Simulation summary

When hexagonal hafnium(III) nitride (P63/mmc) is calculated with MACE-MPA-0 (machine-learned potential) (remark: without LO-TO splitting), the top optical phonon is 578 cm-1.
We ran DFT-PBEsol on orthorhombic CoPtGeSi (Pmn21) and found that its volume is 13.9 Å³/atom.
When c-boron monophosphide ((111) in-plane biaxial strain of -4.5%) is calculated with DFT-PBE, the volume is 10.8 Å³/atom. Experiment gives unstrained BP (F-43m) a volume of 11.77 Å³/atom (diffraction).
When orthorhombic HfZrGe2O8 (C222) is calculated with DFT-PBEsol, the volume is 12.4 Å³/atom.
We ran DFT-PBEsol on LaAlTa2O8 (P2) (remark: doubtful) and found that its hole mass (harmonic mean over directions) is 2.235 m_e.
When rhombohedral Ga6AlP2As5 (R3m) (under uniaxial strain of +1% in the [0001] direction) is calculated with DFT-r2SCAN, the volume is 22.2 Å³/atom.
We ran DFT-PBE on monoclinic tungsten carbide (W6C5) (C2/m) (under uniaxial strain of +1% in the [100] direction) and found that its volume is 11.2 Å³/atom.
We ran MACE-MPA-0 (machine-learned potential) on tetragonal cesium bismuth niobium oxide (CsBiNb2O7) (P4/mmm) and found that its shear modulus (Hill average) is 34.97 GPa, its Young's modulus (Hill average) is 90.93 GPa, its elastic constant C11 is 195.8 GPa, its elastic constant C12 is 17.00 GPa, its elastic constant C13 is 46.05 GPa and its elastic constant C33 is 95.77 GPa.
When trigonal mercury magnesium selenide (HgMgSe2) (P3m1) (P3m1 ordered phase, 38% dissimilar pairs) is calculated with DFT-r2SCAN, the density is 5.697 g/cm³, the mean distance to the nearest neighbour is 2.608 Å, the lattice constant a is 4.305 Å and the lattice constant c is 27.81 Å.
When KLaO2 (R-3m) is calculated with DFT-PBE, the computed band gap is 3.77 eV.
When L12 Ni3Mn is calculated with LAK, the net moment is 1.39 μB/atom. Experiment gives it a saturation moment per atom of 1.1 μB (Cu3Au type, 0 K, ordered).
When γ-TiCu (under uniaxial strain of +1.5% in the [110] direction) is calculated with revTPSS, the density of states within about 0.2 eV of the Fermi level is 0.613 states/eV per atom and the mean Fermi velocity is 3.760 10⁵ m/s.
When tetragonal titanium selenide (Ti5Se4) (I4/m) is calculated with r2SCAN+D3(BJ)-ATM, the density of states within about 0.2 eV of the Fermi level is 0.703 states/eV per atom.
We ran revPBE on an isolated sheet of stannous selenide and found that its electron affinity is 3.28 eV.
When CsAgF3 perovskite (I4/mcm) is calculated with DFT-PBEsol, the density of states within about 0.2 eV of the Fermi level is 0.221 states/eV per atom.
When Ga2Al2SbPAs2 (Aem2) is calculated with DFT-PBEsol, the computed smallest direct gap is 0.716 eV.